Calculated properties

Task: estimate the DFT-r2SCAN result for rhombohedral Sr3TeO6 (R-3, no. 148).
Answer: formation energy from the elements -2.54 eV atom⁻¹

Task: estimate the PBE0 result for rhombohedral Al2CS (R3m, no. 160).
Answer: theoretical Eg^dir 3.367 eV

Q: What does GW (G₀W₀@LDA) give for antiperovskite Ag3SI (Pm-3m, no. 221)?
A: The theoretical bandgap energy is 1.25 eV.
Experimentally, it has an optical gap of 1.11 eV (β, 298 K, annealed, photoacoustic spectroscopy).

Task: estimate the r2SCAN+rVV10 result for AgInNb2O7 (I-4m2) (at 2.5 GPa) (remark: doubtful: so small a gap may close between the k-points).
Answer: theoretical bandgap energy 0.05 eV

Q: What does PBE+D3(BJ) give for trigonal TiReS2Se2 (P3m1, no. 156)?
A: The theoretical bandgap energy is 0.00 eV.

Q: What does MACE-MPA-0 (machine-learned potential) give for monoclinic CaHfPd4P4 (C2/m, no. 12)?
A: The arithmetic mean of the Voigt and Reuss shear moduli is 22.04 GPa, the isotropic Young's modulus in the Voigt–Reuss–Hill (VRH) scheme is 61.86 GPa, the Poisson's ratio (Voigt–Reuss–Hill average) is 0.403, the longitudinal sound velocity vl (polycrystalline) is 4.159 km s⁻¹, the vt (polycrystal) is 1.676 km s⁻¹ and the ΘD (elastic) is 223.1 K.

Q: What does r2SCAN+D3(BJ) give for cubic Se (Pm-3m, no. 221)?
A: The volume per atom is 21.8 Å^3/atom.
When Se (P21/c) is measured, the volume is 30.28 Å³/atom (diffraction).

Q: What does DFT-PBE give for cubic spinel CuRh2O4?
A: The magnetization M is 0.11 Bohr magnetons per atom.

Task: estimate the PET-OMAD-S (machine-learned potential) result for trigonal BaSrPt2As2 (P-3m1, no. 164).
Answer: lowest zone-center optical phonon frequency (negative if imaginary) 45.44 cm-1

Task: estimate the GW (G₀W₀@PBEsol) result for cubic ZrO2 (Fm-3m).
Answer: theoretical bandgap energy 4.77 eV
Experiment gives ZrO2 (Fm-3m) a band gap of 5.7 eV (cubic).

Q: What does PET-OMat-S (machine-learned potential) give for cubic CoNiCuIn (F-43m, no. 216)?
A: The volume per atom is 13.4 Å^3/atom.

Q: What does DFT-r2SCAN give for monoclinic MgZnZr2O6 (Cm, no. 8)?
A: The first-shell ⟨d⟩ at the Zr site is 2.134 Å.